1. CsAuTeSe2 (space group C2/c): r2SCAN volume 35.4 Å^3/atom
2. tetragonal Ni12AlP3 (space group P4/mmm), +0.8% isotropic strain within the (100) plane: HSE06 volume 10.5 Å^3/atom
3. monoclinic Cd3Pb2Se3TeS (space group Cm): PET-OMat-S (machine-learned potential) volume 34.2 Å^3/atom
4. OsTlI6 (space group R-3m): PBEsol volume 44.7 Å^3/atom
5. Ni3Cd (space group I4/mmm): PET-OMat-S (machine-learned potential) volume 12.9 Å^3/atom
6. tetragonal AgCuAlInSe4 (space group I-4): PBEsol volume 24.1 Å^3/atom
7. monoclinic Ba2AgB2O6 (space group C2/m): WC volume 14.0 Å^3/atom
8. tetragonal WFe3Si2 (space group P4/mmm), external pressure of 12 GPa: PET-OMAD-S (machine-learned potential) volume 10.6 Å^3/atom
9. beta-acetonitrile (C2H3N) (space group Cmc2_1), external pressure of 3 GPa: HSE06+D3 volume 8.4 Å^3/atom [experimental value: C2H3N (Cmc21) at ambient pressure: volume = 10.74 Å³/atom (206 K, diffraction)]
10. orthorhombic ordered Cd0.2Hg0.6Mg0.2Se (space group Imm2), external pressure of 1.5 GPa: PBEsol volume 27.5 Å^3/atom
11. SiGeC2 (space group P3m1), at 8 GPa: r2SCAN volume 10.7 Å^3/atom
12. monoclinic ordered GeSe0.6Te0.4 (space group C2/m), external pressure of 1.5 GPa: MACE-MPA-0 (machine-learned potential) volume 23.7 Å^3/atom
13. orthorhombic Hf2NbFe4Ge4 (space group Immm): MACE-MPA-0 (machine-learned potential) volume 14.8 Å^3/atom
14. rhombohedral RuCo2CuAl4 (space group R-3m): rSCAN volume 12.3 Å^3/atom
15. rhombohedral Ta3Cr3Ge2 (space group R32): PET-OMat-S (machine-learned potential) volume 14.7 Å^3/atom
16. tetragonal LaY2Co2B2N3 (space group I4/mmm): PBEsol volume 12.4 Å^3/atom
17. NiAu (space group Pm-3m): PBEsol volume 13.6 Å^3/atom
18. face-centered cubic ruthenium, +0.5% isotropic strain within the (111) plane: MACE-MPA-0 (machine-learned potential) volume 14.1 Å^3/atom [experimental value: unstrained Ru (P63/mmc): volume = 13.55 Å³/atom (diffraction)]
19. monoclinic C6F4I2 (space group P2_1/c), external pressure of 1 GPa: r²SCAN+D3(BJ) volume 16.4 Å^3/atom [experimental value: C6F4I2 (P21/c) at ambient pressure: volume = 17.39 Å³/atom (180 K, diffraction)]
20. hexagonal Mn3Sn (space group P6_3/mmc): r2SCAN (remark: doubtful) volume 16.5 Å^3/atom
21. orthorhombic ordered Cd0.5Zn0.5Te (space group Pmn2_1): PET-OMat-S (machine-learned potential) volume 32.8 Å^3/atom
22. Al2TaC2 (space group Immm), at 3 GPa: HISS volume 11.5 Å^3/atom
23. PbTaNO2 (space group P4/mmm): SCAN volume 13.2 Å^3/atom
24. triclinic C6H10INPbS2 (space group P-1): r²SCAN+D3(BJ) volume 12.4 Å^3/atom